DFT results

[DFT (PBE)] CsBiTi2O6 (space group P4/mmm): formation energy per atom = -2.40 eV/atom
[r2SCAN meta-GGA] UPb2O5 (space group C2/c, monoclinic): formation energy per atom = -2.31 eV/atom
[r2SCAN meta-GGA] KNbMoO6 (space group P1): formation energy per atom = -2.49 eV/atom
[r2SCAN meta-GGA] Na2SrZnSb2 (space group Pmc21): formation energy per atom = -0.73 eV/atom
[r²SCAN+rVV10] CaCl2 (space group Pbcn): formation energy per atom = -2.80 eV/atom [measured: CaCl2 (Pnnm): formation enthalpy -795.7 kJ/mol (298 K, experimental value from the JANAF tables)]
[r2SCAN meta-GGA] NaMgSeCl (space group Pmc21): formation energy per atom = -1.71 eV/atom
[HSE06 hybrid DFT] ordered Mg0.5Zn0.5O (space group Pmc21, orthorhombic): formation energy per atom = -2.13 eV/atom
[r2SCAN meta-GGA] CuLaBaS3 (space group P21/m, monoclinic): formation energy per atom = -1.96 eV/atom
[optB86b-vdW] Sb2OS2 (antimony oxysulfide) (space group P4/nmm, tetragonal): formation energy per atom = -0.65 eV/atom
[r2SCAN meta-GGA] delafossite ScAgO2: formation energy per atom = -2.49 eV/atom
[HSE06 hybrid DFT] Li3AlCl6 (space group R3): formation energy per atom = -1.81 eV/atom
[r²SCAN+D4] ordered WSe1.5S0.5 (space group P-6m2, hexagonal): formation energy per atom = -0.68 eV/atom
[r2SCAN meta-GGA] ZnCaN (space group P4/nmm, tetragonal): formation energy per atom = -0.59 eV/atom
[r2SCAN meta-GGA] NbNa3S4 (space group I-42m, tetragonal): formation energy per atom = -1.28 eV/atom
[r2SCAN meta-GGA] LaCs3F6 (space group R-3, rhombohedral): formation energy per atom = -3.51 eV/atom
[r2SCAN meta-GGA] Bi4CsF13 (space group I-4, tetragonal): formation energy per atom = -2.67 eV/atom
[r²SCAN+rVV10] Na2PdCl4 (space group C2/m): formation energy per atom = -1.51 eV/atom
[B3LYP] CuCl (space group F-43m): formation energy per atom = -0.71 eV/atom [measured: formation enthalpy -134.7 kJ/mol, or -0.698 eV/atom (zincblende, 298 K)]
[r²SCAN+rVV10] NbHg2Cl7 (space group Cm, monoclinic): formation energy per atom = -1.20 eV/atom
[DFT (PBEsol)] TlPo (space group Fm-3m, cubic): formation energy per atom = -0.05 eV/atom
[r²SCAN+rVV10] Ag3SI (silver sulfoiodide) (space group R3, rhombohedral): formation energy per atom = -0.15 eV/atom
[r2SCAN meta-GGA] NaBC4O8 (sodium bis(oxalate)borate) (space group I-42m, tetragonal): formation energy per atom = -1.51 eV/atom
[DFT (PBEsol)] Cu2BaAs2 (space group P-3m1, trigonal): formation energy per atom = -0.39 eV/atom
[r2SCAN meta-GGA] SnCoHf (space group P-62m, hexagonal): formation energy per atom = -0.38 eV/atom